First-principles data

| Formula | Symmetry | System | Method | Result | measured |
|---|---|---|---|---|---|
| Ni2Sb3O7 | Cmc21 | - | PBE+U | net moment 0.00 μB/atom | - |
| cubic strontium fluoride | Fm-3m | - | RPBE | shear modulus (Hill average) 28.50 GPa; Young's modulus (Hill average) 73.01 GPa; elastic constant C11 104.7 GPa; elastic constant C12 30.95 GPa; elastic constant C44 23.96 GPa | shear modulus 34.6 GPa (fluorite, 300 K, Hill average of single-crystal constants, ultrasonic pulse), Young's modulus 89.1 GPa (300 K, Hill average of single-crystal elastic constants), C11 123.5 GPa (fluorite, single crystal, 300 K, ultrasonic), C12 44.6 GPa (at room temperature, on a single crystal), C44 31.9 GPa (single crystal, 298 K, adiabatic) |
| hcp Cu | P63/mmc | - | DFT (PBEsol) | volume 11.4 Å³/atom | Cu (Fm-3m): volume 11.81 Å³/atom (diffraction) |
| SnPbGe2 | Pmm2 | [010], [100] shear strain component = +1.5% | DFT (PBEsol) | mean distance to the nearest neighbour 2.616 Å; shortest distance from Pb to its first shell of neighbours 2.721 Å; longest distance from Pb to its first shell of neighbours 2.867 Å | - |